[a learned potential, on slabs that it relaxed and DFT didn't] Mn2C (#87): mean surface energy of the equilibrium shape, from slabs that a learned potential relaxed and DFT didn't = 1.49 J/m², share of the equilibrium shape on its main form of face, from slabs that a learned potential relaxed and DFT didn't = 44 %, flatness of the equilibrium shape, from slabs that a learned potential relaxed and DFT didn't = 1, elongation of the equilibrium shape, from slabs that a learned potential relaxed and DFT didn't = 1.04, sphericity of the equilibrium shape, from slabs that a learned potential relaxed and DFT didn't = 0.93
[r²SCAN+rVV10] La3NBr3 (210) (#214) (remark: perhaps lowered by a distortion): surface energy = 0.64 J/m2
[r2SCAN] CsYH4 (#125): net magnetic moment = 0.00 μB/atom
[r²SCAN+rVV10] BaSc2ZrS6 (#12): shear modulus = 28 GPa, Young's modulus = 69 GPa
[PBEsol] Au2SiSe3 (#9): formation energy = -0.14 eV/atom
[r2SCAN] BaCaTi2O6 (Pmc21), (010) surface: surface energy = 1.04 J/m2
[r2SCAN] NiPSe (Pbcn): bulk modulus = 54 GPa
[HSE06] ordered Cd0.5Zn0.5Se0.5S0.5 (#31): theoretical band gap = 2.25 eV; vs measured: Cd0.5Zn0.5Se0.5S0.5 (wurtzite, P63mc): band gap 2.45 eV (film, 300 K, optical transmission)
[AMSET in r²SCAN] disilicon carbide (Si2C) (#138), temperature: 300, carriers: holes, doping: 19: Seebeck coefficient with 10¹⁹ holes per cm³ at 300 K by AMSET = 239 μV/K
[RPBE] PtCd4 (Im-3m), (211) surface: adsorption energy of H by RPBE = -0.33 eV, adsorption energy of OH by RPBE = -0.11 eV, adsorption energy of H less that of OH by RPBE = -0.22 eV
[r2SCAN] Ni3PtN (Pm-3m): formation energy = -0.03 eV/atom
[r2SCAN] CsBaPtAu2 (Cmcm): volume = 31.7 Å³/atom